DFT results

SbTe$_4$ (C2/m) | r2SCAN, from the Fermi surface | mean plasma energy ħω_p from r²SCAN: 4.69 eV
1T-TiSe$_2$ | r2SCAN, from the Fermi surface | mean plasma energy ħω_p from r²SCAN: 1.95 eV; vs expt.: plasma energy = 0.992 eV (single crystal, in the basal plane, 300 K, Drude-Lorentz fit to infrared reflectance)
Sn$_2$SbAs$_2$ (R$\bar{3}$m) | r2SCAN, from the Fermi surface | mean plasma energy ħω_p from r²SCAN: 7.82 eV
YMgTe$_2$ (P$\bar{3}$m1) | r2SCAN, from the Fermi surface | mean plasma energy ħω_p from r²SCAN: 3.28 eV
Bi3Se4 (R-3m) | r2SCAN, from the Fermi surface | mean plasma energy ħω_p from r²SCAN: 3.25 eV
Bi$_3$Te$_4$ (R$\bar{3}$m) | r2SCAN, from the Fermi surface | mean plasma energy ħω_p from r²SCAN: 4.25 eV
1T-IrTe$_2$ | r2SCAN, from the Fermi surface | mean plasma energy ħω_p from r²SCAN: 5.02 eV; vs expt.: plasma energy = 4.84 eV (roughly, in the basal plane, at 300 K, by optical reflectance, on a single crystal)